formula & space group & case & functional & remark & result & experimental value \\
\hline
Bi5SbSeTe8 & No. 1 & - & PBE+D3(BJ) & - & cell length a 4.342 Å; cell length b 10.35 Å; c-axis lattice parameter 11.47 Å & - \\
(100) Ge2Si5C surface & No. 82 & 5.3 Å thick & DFT-PBEsol & - & ionization potential (IP) 4.90 eV & - \\
GeBiSbSe4 & - & 2D sheet & DFT-r2SCAN & doubtful & ionization potential (IP) 4.85 eV & - \\
SnGe & Imm2 & As substituting for Ge (site 2 of 5), 20% As & DFT-PBEsol & - & DOS near E_F (about ±0.4 eV) 0.290 states/eV per atom & - \\
GaAlInScO6 & No. 146 & Al_Ga^0 center, 40 atoms per supercell & DFT-PBEsol & - & calculated largest eigenvalue gap in the neighborhood of the Fermi level 3.131 eV; calculated occupied-unoccupied gap 3.131 eV & - \\
Sn2Si3C4Ge & No. 8 & B_C center (site 3 of 4), 1-in-12 replacement & rev-vdW-DF2 & doubtful: it includes the strain energy of another functional's geometry & substitution energy E_sub -1.02 eV & - \\
(11-20) HgCd2SeTe2 surface & No. 156 & 6.8 Å thick & DFT-PBEsol & - & electron affinity 4.20 eV & - \\
TlIn3SbBi3 & No. 38 & Zn_In center (4-fold site), 8.33% Zn doping & DFT-PBE & - & DOS near E_F (about ±0.4 eV) 0.435 states/eV per atom & - \\
α-GeSe & Pnma & sheet, 1 layer & optB88-vdW & - & ionization potential (IP) 4.70 eV & GeSe (orthorhombic (GeS-type, Pnma)): ionisation energy = 5.47 eV (photoemission) \\
(11-20) AlWN2 surface & No. 156 & 7.4 Å thick & AM05 & doubtful: it includes the strain energy of another functional's geometry & surface energy σ 1.55 J/m^2 & - \\
(110) beta-elemental tin surface & - & 10.3 Å thick & DFT-PBEsol & - & DOS near E_F (about ±0.2 eV) 0.533 states/eV per atom & - \\
2H-niobium disulphide & - & 2D sheet, 1-layer slab & rev-vdW-DF2 & - & cleaving energy 0.50 J/m^2 & - \\
(111) AuCu3-type Sn3Y surface & - & 5.4 Å thick & WC & doubtful: it includes the strain energy of another functional's geometry & surface energy σ 0.66 J/m^2 & - \\
In4Cu2Ag2Pd5Ni3 & No. 8 & - & AM05 & doubtful: it includes the strain energy of another functional's geometry & alloy formation enthalpy from the Pm parent compounds Ni4AgCuIn2 and Pd4AgCuIn2 11.33 meV/atom & - \\
theta-aluminium oxide & - & V_Al^0 center (6-fold site), supercell size: 30 atoms, chemical potential limit: Al-rich & PET-OMat-S (machine-learned potential) & - & ΔE_f 12.27 eV & - \\
WSiC2 & P3m1 & B substituting for Si (site 1 of 3), 11.1% B & DFT-PBEsol & - & cell length a 3.075 Å; c-axis lattice parameter 16.51 Å; mean dopant-site bond length (CN = 4) 1.726 Å; volume change per atom -1.956 % & - \\